Computed values

Crystal; Symmetry; System; Method; Mean atomic volume [Å³ per atom]; measured
Br5 Cs2 S1 Ta1; I4mm; -; HSE06 hybrid DFT; 36.7; -
Pb2SnSiP4; I-4; -; GGA-PBEsol; 23.8; -
As3 Ca2 Cr1; P-1; -; MACE-MPA-0 (machine-learned potential); 23.1; -
Li2 Nb2 O7 Sr1; I4/mmm; +0.5% equibiaxial strain in (001); r2SCAN meta-GGA; 11.8; unstrained Li2 Nb2 O7 Sr1 (I4/mmm): volume = 11.76 Å³/atom (diffraction)
Co13 Ir3; Cmm2; -; MACE-MPA-0 (machine-learned potential); 11.7; -
Fe1 Hf2 Pt1 Sb2; I-42d; -2.4% equibiaxial strain in (001); GGA-PBEsol; 19.0; -
Pt2NiSi3; R3m; -3% biaxial strain in the (11-20) plane; PET-MAD-S 1.6 (machine-learned potential); 15.1; -
delta-AuSn; P63/mmc; -; HSE06 hybrid DFT; 23.0; volume = 22.35 Å³/atom (diffraction)
Ni2 Si2 Zr1; I4/mmm; +1% equibiaxial strain in (001); TM; 13.5; unstrained Ni2 Si2 Zr1 (I4/mmm): volume = 13.61 Å³/atom (diffraction)
Li1 O6 Ru1 Y2; C2/m; at 20 gigapascals; HSE06 hybrid DFT; 9.9; -
cubic TiS2; Fd-3m; -; PET-OMAD-S+D3(BJ) (machine-learned potential); 17.3; TiS2 (C2/m): volume = 39.12 Å³/atom (diffraction)
Ir3 Nb1; P63/mmc; -; r2SCAN meta-GGA; 14.8; Ir3 Nb1 (Pm-3m): volume = 14.72 Å³/atom (diffraction)
rock-salt LuBi; Fm-3m; -1% uniaxial strain along [001]; GGA-PBEsol; 28.6; -
Ni1 Ru3; Pmm2; -1.5% equibiaxial strain in (001); CHGNet 0.3.0 (machine-learned potential); 13.2; -
C10H6O6; C2/c; at 6 GPa; rVV10; 8.1; C10H6O6 (C2/c) at ambient pressure: volume = 10.47 Å³/atom (296 K, diffraction)
Br1 Cl1 Cu4 P2; I-4; -; MACE-MPA-0 (machine-learned potential); 20.5; -